How well do first-principles methods describe CH6N2O3 (Pbcn)?

### Volume
| source | value | notes |
|---|---|---|
| experiment | 8.70 Å³/atom | diffraction |
| r2SCAN+rVV10 | 8.14 Å³/atom | calculated |